In3BN4 (space group P-43m, #215), at 3 GPa / r²SCAN / lattice constant a: 4.616 Å / density: 6.945 g/cm³ / mean distance to the nearest neighbour: 1.826 Å / shortest distance from B to its first shell of neighbours: 1.632 Å / longest distance from B to its first shell of neighbours: 1.632 Å / change in volume: -1.628 %
Cu3AsSe4 (space group P-43m) / r²SCAN / lattice constant a: 5.557 Å / density: 5.626 g/cm³ / mean distance to the nearest neighbour: 2.394 Å / shortest distance from Se to its first shell of neighbours: 2.381 Å / longest distance from Se to its first shell of neighbours: 2.484 Å; vs observed: Cu3AsSe4 (sphalerite): density 5.61 g/cm³ (experimental)
Cs3TeO4F (space group P-43m), -1.5% biaxial strain in the (111) plane / r²SCAN / lattice constant a: 6.145 Å / density: 4.364 g/cm³ / mean distance to the nearest neighbour: 2.357 Å / shortest distance from F to its first shell of neighbours: 3.044 Å / longest distance from F to its first shell of neighbours: 3.101 Å / strain normal to the (111) plane: 1.231 %
LaBi2O4Br (space group P4/mmm, #123) / r²SCAN / lattice constant a: 3.974 Å / lattice constant c: 9.404 Å / density: 7.835 g/cm³ / mean distance to the nearest neighbour: 2.442 Å / shortest distance from Bi to its first shell of neighbours: 2.252 Å / longest distance from Bi to its first shell of neighbours: 2.252 Å
WRu3Si4 (space group R3, #146) / r²SCAN / lattice constant a: 6.701 Å / lattice constant c: 8.228 Å / density: 9.333 g/cm³ / mean distance to the nearest neighbour: 2.391 Å / shortest distance from W to its first shell of neighbours: 2.454 Å / longest distance from W to its first shell of neighbours: 2.892 Å
MnFeAl (space group P4/nmm, #129) / GGA-PBEsol / lattice constant a: 2.799 Å / lattice constant c: 8.727 Å / density: 6.694 g/cm³ / mean distance to the nearest neighbour: 2.394 Å
Cd2Zn3Se2Te3 (space group R3m, #160) / r²SCAN / lattice constant a: 4.320 Å / lattice constant c: 53.22 Å / density: 5.569 g/cm³ / mean distance to the nearest neighbour: 2.588 Å
Ti4N (space group Cmmm) / r²SCAN / lattice constant a: 6.925 Å / lattice constant b: 6.974 Å / lattice constant c: 3.018 Å / density: 4.682 g/cm³ / mean distance to the nearest neighbour: 2.063 Å
hexagonal tricobalt nitride / GGA-PBEsol / lattice constant a: 4.465 Å / lattice constant c: 4.273 Å / density: 8.587 g/cm³ / mean distance to the nearest neighbour: 1.847 Å / shortest distance from N to its first shell of neighbours: 1.847 Å / longest distance from N to its first shell of neighbours: 1.847 Å; vs observed: Co3N (hexagonal close-packed): density 7.92 g/cm³
AgCu5 (space group P4/mmm, #123), +1.5% uniaxial strain along [110] / r²SCAN / lattice constant a: 2.694 Å / lattice constant c: 10.31 Å / density: 9.440 g/cm³ / mean distance to the nearest neighbour: 2.516 Å / shortest distance from Cu to its first shell of neighbours: 2.479 Å / longest distance from Cu to its first shell of neighbours: 2.737 Å
Pt2B (space group Pnnm, #58) / r²SCAN / lattice constant a: 4.251 Å / lattice constant b: 5.627 Å / lattice constant c: 3.283 Å / density: 16.96 g/cm³ / mean distance to the nearest neighbour: 2.156 Å / mean distance from Pt to its 3 nearest neighbours: 2.162 Å
LaNi (space group Cmcm, #63) / r²SCAN / lattice constant a: 3.818 Å / lattice constant b: 11.02 Å / lattice constant c: 4.323 Å / density: 7.218 g/cm³ / mean distance to the nearest neighbour: 2.827 Å; vs observed: a = 3.907, b = 10.81, c = 4.396 Å (on the paper's own axes)